Crystal; Space group; Case; Functional; Remark; Result; expt.
manganese selenate; Cmcm, No. 63; -2.25% biaxial strain in the (001) plane; HSE06; -; maximum spin magnetic moment on a single atom 4.596 μB; unstrained MnSeO4 (α, NiSO4 type, Cmcm): ordered moment 4.76 μB (for Mn, 5 K, neutron diffraction)
La₂NiAlO₆; R3̄, No. 148; spins alternating (10-11) planes; HISS; -; maximum spin magnetic moment on a single atom 0.917 μB; -
iron(III) bromide; R3̄, No. 148; at 2 GPa; r2SCAN+rVV10; -; maximum spin magnetic moment on a single atom 3.922 μB; FeBr3 (R-3) at ambient pressure: ordered moment 4.9 μB (single crystal, for Fe, 4.8 K, single-crystal neutron diffraction)
KGdTe₂; R3̄m, No. 166; -; PBEsol+SOC; -; "maximum spin magnetic moment on a single atom 6.723 μB; maximum absolute local orbital moment 0.078 μB"; -
natrochalcite-type RbH₃Cu₂S₂O₁₀; -; -; B3PW91; not the ground state; maximum spin magnetic moment on a single atom 0.754 μB; -
Y2TiAu6; P6/mmm; -; LDA; -; maximum spin magnetic moment on a single atom 0.001 μB; -
C₁₄H₂₂CuN₄; P1̄, No. 2; -; HSE06+D3(BJ); doubtful: the cell isn't fully relaxed; maximum spin magnetic moment on a single atom 0.689 μB; -
SrVI₄; P2/m, No. 10; -; HSE06+D3(BJ); -; maximum spin magnetic moment on a single atom 2.693 μB; -